Computed values

When Ga3AlN4 (Cm) is calculated with r2SCAN meta-GGA, the formation energy is -0.88 eV/atom. When trigonal Te (P3121) is calculated with HSE06 hybrid DFT, the calculated least direct gap is 0.63 eV. Experiment gives it a band gap of 0.33 eV. When Cd3MgTe4 (Amm2, No. 38) is calculated with r2SCAN+rVV10, the density is 5.28 g/cm³, the energy above competing phases is 2 meV/atom and the cohesive energy is 2.62 eV/atom. When YSc(BO3)2 (R-3) is calculated with HSE06 hybrid DFT, the calculated least direct gap is 6.65 eV and the calculated band gap with spin-orbit coupling is 6.65 eV. When a (112)-oriented VGaO4 surface (Cmcm, No. 63) is calculated with r2SCAN meta-GGA, the ionization potential is 8.11 eV. We ran r2SCAN meta-GGA on CaGeN (C2/m, No. 12) and found that its magnetic moment is 0.00 μB/atom. We ran HSE06 hybrid DFT on Ca2SnO4 (Cmce) and found that its volume is 13.5 Å³/atom. Measurements on Ca2SnO4 (Pbam) find a volume of 13.02 Å³/atom (diffraction). We ran DFT (PBEsol) on BiNiTe (Pmn21) and found that its density is 9.68 g/cm³, its energy above competing phases is -17 meV/atom and its states at Fermi level is 0.59 per eV per atom.